Computed values

DFT-PBEsol predicts that Ag2Sr (110) (space group #74) (10.1 Å slab) has a work function Φ of 3.20 eV.
DFT-PBE gives the (010) surface of Nb2AsP (space group Imm2) (6.8 Å film) a work function Φ of 4.60 eV.
DFT-PBE predicts that rock salt indium phosphide (110) (space group #225) (5.9 Å slab) has a work function Φ of 4.66 eV. When InP (F-43m) is measured, the work function is 4.65 eV ((110) face).
DFT-PBE gives CN3Nb2Ta2 (010) (space group #12) (4.5 Å slab) a work function Φ of 4.08 eV.
PBE+D3(BJ) gives a nanosheet of CdI2-type iridium ditelluride (1-layer slab) a work function Φ of 4.86 eV. Measurements on IrTe2 (P-3m1) find a work function of 5.3 eV (single crystal, (001) face, 298 K, photoemission secondary-electron edge).
PBE+D3(BJ) predicts that a nanosheet of 2H-tantalum disulfide (space group #194) (4 layers thick) has a work function Φ of 5.96 eV. As measured, TaS2 (P63/mmc) has a work function of 5.6 eV.
DFT-PBEsol gives the (100) surface of MgPb (space group Pmma) (10.7 Å film) a work function Φ of 3.79 eV.
DFT-PBE predicts that cubic tantalum carbide (001) (8.9 Å slab) has a work function Φ of 3.46 eV. Experimentally, the (001) surface of TaC (Fm-3m) has a work function of 4.3 eV ((001) face, experiment quoted from Aizawa).
DFT (LDA) gives the (11-20) surface of WC-type MoN (space group P-6m2) (4.3 Å film) a work function Φ of 4.23 eV. In experiments on MoN (phase not stated), the work function is 5.33 eV (capacitor top electrode material).
DFT-PBE gives As2Hf3S3 (10-10) (space group #189) (18.5 Å slab) a work function Φ of 4.34 eV.
DFT-PBE gives C3Mo2Nb2Ta2 (001) (space group #12) (20.9 Å slab) a work function Φ of 4.56 eV.
PBE+D4 gives the (0001) surface of rhombohedral Sb (space group R-3m) (11.1 Å film) a work function Φ of 4.39 eV. Experimentally, Sb (R-3m) has a work function of 4.7 eV.
RPBE predicts that FeB-type titanium monosilicide (001) (9.9 Å slab) has a work function Φ of 3.97 eV.
DFT-PBEsol predicts that fluorite-type nickel disilicide (111) (15.7 Å slab) has a work function Φ of 4.65 eV. In the lab, NiSi2 (Fm-3m) shows a work function of 5.03 eV.
r²SCAN+D3(BJ) gives C2Ge5Si (11-20) (space group #156) (5.4 Å slab) a work function Φ of 4.88 eV.
DFT (r2SCAN) gives Co4Ge3Si (010) (space group #8) (5.5 Å slab) a work function Φ of 4.82 eV.
rev-vdW-DF2 predicts that hcp hafnium (10-10) (10.9 Å slab) has a work function Φ of 4.12 eV. In the lab, Hf (P63/mmc) shows a work function of 3.65 eV (polycrystal, preferred literature value).
DFT (r2SCAN) predicts that iridium (110) (12.2 Å slab) has a work function Φ of 4.97 eV. Measurements on it find a work function of 5.42 eV (single crystal, (110) face, recommended value from a review of measurements).
DFT (LDA) gives AlMoSi (0001) (space group #153) (11.0 Å slab) a work function Φ of 4.34 eV.
DFT (LDA) gives the (101) surface of InTe (space group I4/mcm) (10.7 Å film) a work function Φ of 4.47 eV.
DFT (LDA) predicts that a nanosheet of Bi3Se4 (space group #166) (1-layer slab) has a work function Φ of 4.74 eV.
DFT-PBE gives GeNi2Si (010) (space group #11) (8.5 Å slab) a work function Φ of 4.71 eV.
RPBE predicts that NiPd (11-20) (space group #187) (8.1 Å slab) has a work function Φ of 4.48 eV.
DFT-PBE predicts that cubic scandium nitride (110) (8.0 Å slab) has a work function Φ of 3.14 eV.